MACE-MPA-0 (machine-learned potential) run on AlCNi3 [Pm-3m], on the lattice of MgCNi3 (remark: without LO-TO splitting) finished: highest-frequency Γ mode without LO–TO splitting = 479 cm^-1
PET-OMat-S (machine-learned potential) run on Ni5Li4Ga [#83] (remark: without LO-TO splitting) finished: highest-frequency Γ mode without LO–TO splitting = 480 cm^-1
SevenNet-l3i5 (machine-learned potential) run on W3TaGe2Si6 [C2/m] (remark: without LO-TO splitting) finished: highest-frequency Γ mode without LO–TO splitting = 419 cm^-1
MACE-MPA-0+D3(BJ) (machine-learned potential) run on ZrSSe [#156] (remark: without LO-TO splitting) finished: highest-frequency Γ mode without LO–TO splitting = 302 cm^-1
PBE run on rock-salt MgS [Fm-3m], +3% biaxial strain in the (001) plane, other dimensions held (remark: without LO-TO splitting) finished: highest-frequency Γ mode without LO–TO splitting = 232 cm^-1 [measured: unstrained MgS (Fm-3m): highest zone-centre phonon 240 cm⁻¹ (infrared spectroscopy)]
PET-OMat-S (machine-learned potential) run on RbAu3PI [#156] (remark: without LO-TO splitting) finished: highest-frequency Γ mode without LO–TO splitting = 344 cm^-1
MACE-MPA-0 (machine-learned potential) run on IrCuAl4 [#123] (remark: without LO-TO splitting) finished: highest-frequency Γ mode without LO–TO splitting = 350 cm^-1
GFN1-xTB (tight binding) run on CuPt-ordered Ga2PAs [#160], +1.5% biaxial strain in the (11-20) plane, other dimensions held (remark: without LO-TO splitting) finished: highest-frequency Γ mode without LO–TO splitting = 286 cm^-1
PBE+D3(BJ) run on BiI3 [#162] (remark: without LO-TO splitting) finished: highest-frequency Γ mode without LO–TO splitting = 137 cm^-1
PBEsol run on zinc blende CuBr, -1% uniaxial strain along [111] (remark: without LO-TO splitting) finished: highest-frequency Γ mode without LO–TO splitting = 150 cm^-1 [measured: unstrained CuBr (F-43m): highest zone-centre phonon 138 cm⁻¹ (single crystal, 80 K, Raman)]
PBEsol run on NbOs2 [#227] (remark: without LO-TO splitting) finished: highest-frequency Γ mode without LO–TO splitting = 264 cm^-1
PBEsol run on InGaPAs [#160] (remark: without LO-TO splitting) finished: highest-frequency Γ mode without LO–TO splitting = 315 cm^-1
PBE run on alpha-GeTe [#160], +1% biaxial strain in the (0001) plane (remark: without LO-TO splitting) finished: highest-frequency Γ mode without LO–TO splitting = 137 cm^-1 [measured: unstrained GeTe (rhombohedral, R3m): highest zone-centre phonon 122 cm⁻¹ (A1 mode, Raman)]
MACE-MPA-0 (machine-learned potential) run on Cs2NaBiF6 [Fm-3m], on the lattice of Cs2CuBiF6 (remark: without LO-TO splitting) finished: highest-frequency Γ mode without LO–TO splitting = 439 cm^-1
GFN1-xTB (tight binding) run on Ge5Si3 [#156], -3.6% uniaxial strain along [0001] (remark: without LO-TO splitting) finished: highest-frequency Γ mode without LO–TO splitting = 434 cm^-1
MACE-MPA-0 (machine-learned potential) run on HgBa2CuO4 [#123], -3% biaxial strain in the (001) plane (remark: without LO-TO splitting) finished: highest-frequency Γ mode without LO–TO splitting = 588 cm^-1
PBE run on Mg2Sn [#225], on the lattice of Mg2Pb (remark: without LO-TO splitting) finished: highest-frequency Γ mode without LO–TO splitting = 194 cm^-1 [measured: unstrained Mg2Sn (antifluorite, Fm-3m): highest zone-centre phonon 221 cm⁻¹ (ceramic, 300 K, Raman spectroscopy)]
MACE-MPA-0 (machine-learned potential) run on γ-VH2 [Fm-3m] (remark: without LO-TO splitting) finished: highest-frequency Γ mode without LO–TO splitting = 1332 cm^-1
optB88-vdW run on rutile SnO2, +1.6% uniaxial strain along [001], other dimensions held (remark: without LO-TO splitting) finished: highest-frequency Γ mode without LO–TO splitting = 684 cm^-1 [measured: unstrained SnO2 (rutile, P42/mnm): highest zone-centre phonon 779.5 cm⁻¹ (powder, 80 K, Raman spectroscopy)]
PBE run on CdS [#186], on the lattice of CdSe (remark: without LO-TO splitting) finished: highest-frequency Γ mode without LO–TO splitting = 231 cm^-1 [measured: CdS (F-43m): highest zone-centre phonon 246 cm⁻¹ (film, 4.1 nm, 100 K, in situ resonant Raman)]
PBE run on InGaTe2 [P4/mmm] (remark: without LO-TO splitting) finished: highest-frequency Γ mode without LO–TO splitting = 115 cm^-1
PET-OMat-S (machine-learned potential) run on BaGaGeH [#156] (remark: without LO-TO splitting) finished: highest-frequency Γ mode without LO–TO splitting = 1137 cm^-1
PBE run on CaF2-type NiSi2, +5.4% shear strain between [001] and [110] (remark: without LO-TO splitting) finished: highest-frequency Γ mode without LO–TO splitting = 335 cm^-1
PBE run on Rb5CuSe3 [#189], +3% biaxial strain in the (11-20) plane (remark: without LO-TO splitting) finished: highest-frequency Γ mode without LO–TO splitting = 171 cm^-1